wurtzite GaP, cadmium substitutional on gallium, 1-in-18 doping, with -0.75% equibiaxial strain parallel to (0001) | GGA-PBEsol | substitution energy 1.51 eV
MnNi$_3$, film with its surfaces parallel to the (111) planes, thickness ~8 Å, Pd replacing the outermost Ni atoms | WC | net magnetic moment 1.18 μB/atom
GeSi$_9$ in Cm, phosphorus substitutional on silicon (site 3 of 9), site fraction 1/27 | r²SCAN | lattice constant a 6.701 Å | lattice constant b 3.853 Å | lattice constant c 15.81 Å | mean distance from the doped site to its 4 nearest neighbours 2.371 Å | change in volume per atom -0.659 %
HfTiSi$_2$ in Pmn2$_1$ | PET-MAD-S 1.6 (machine-learned potential) | volume 15.9 Å³/atom
SiGe in P$\bar{3}$m1, bismuth substitutional on germanium (next to 4 Si), site fraction 1/16 | DFT-LDA | substitution energy 1.59 eV
SiSe$_2$ in P2$_1$/c, chlorine substitutional on selenium (site 1 of 4), 3.12% Cl doping | HSE06@PBE | computed widest gap near the Fermi level 1.594 eV | computed gap between filled and empty levels 1.594 eV | net spin moment of the cell 1 μB | largest spin moment on one atom 0.229 μB; vs lab value: undoped SiSe2 (phase not stated): band gap 2.4 eV
Co$_4$GeSi$_3$ in Pm | GGA-PBEsol | net magnetic moment 0.07 μB/atom
Ni$_5$Pd$_3$Si$_2$Ge$_6$ in Pm | r²SCAN | volume 14.1 Å³/atom
Ge$_7$C in P3m1, neutral vacancy on the carbon sublattice, 32-atom simulation cell | DFT-LDA | density of states within about 0.4 eV of the Fermi level 0.168 states/eV per atom
Ge (001), H-capped slab of thickness 14.4 Å | GGA-PBEsol | electron affinity 3.75 eV
NaMo3Se3 in P63/m | GGA-PBE | lattice constant a 8.827 Å | lattice constant c 4.505 Å | density 5.985 g/cm³ | mean distance to the nearest neighbour 2.720 Å | shortest distance between two atoms 2.628 Å; vs lab value: a = 8.655, c = 4.485 Å (Tl2Mo6Se6 type, single crystal, X-ray diffraction)
CoNiSi$_4$ in Pmmn, platinum substitutional on cobalt, site fraction 1/4 | GGA-PBE | lattice constant a 3.852 Å | lattice constant b 5.423 Å | lattice constant c 7.733 Å | mean distance from the doped site to its 8 nearest neighbours 2.477 Å | change in volume per atom 3.607 %
HfTiC (11$\bar{2}$0) in R3m, 7.9 Å thick film | DFT-LDA | density of states within about 0.2 eV of the Fermi level 0.867 states/eV per atom
CoNiPd2Si8 in Pmmm | SevenNet-0 (machine-learned potential) | highest zone-centre vibration of the computed cell 369.6 cm⁻¹ | energy of mixing from CoNi3Si8 and CoPd3Si8 in the Pmmm structure 7.526 meV/atom
Ge$_5$SiN$_8$ in I$\bar{4}$ | HSE | computed widest gap near the Fermi level 3.366 eV | computed gap between filled and empty levels 3.366 eV
Mn2PAs in Pmc21, (010) surface, 17.7 Å film | GGA-PBEsol | net magnetic moment 0.85 μB/atom
SnSSe (110) in I4$_1$md, 5.3 Å thick film | GGA-PBEsol | computed smallest direct gap 1.126 eV
chalcopyrite CdGeAs$_2$ (110), 8.4 Å thick film | HSE06+D3(BJ) | computed smallest direct gap 1.440 eV; vs lab value: bulk CdGeAs2 (I-42d): band gap 0.53 eV (0 K)
MgO in Fm-3m, (001) surface, 8.4 Å film | HSE | electron affinity 1.41 eV; vs lab value: MgO (Fm-3m): electron affinity 1 eV
NiPdSi2 in P21 | GGA-PBEsol | volume 12.6 Å³/atom
Si2CN4 in Aea2, (100) surface, 5.5 Å film | HSE06@PBE | electron affinity 2.32 eV
WS$_2$, neutral vacancy on the tungsten sublattice in a sheet, 36-atom simulation cell | GGA-PBE | ionization energy 5.62 eV
ZrSnS$_2$Se$_2$, isolated sheet | r²SCAN | ionization energy 6.26 eV
PtCu3 in P2/m | MACE-MPA-0 (machine-learned potential) | formation energy -0.09 eV/atom; vs lab value: PtCu3 (Pm-3m): formation enthalpy -43.19 kJ/mol (powder, direct synthesis calorimetry)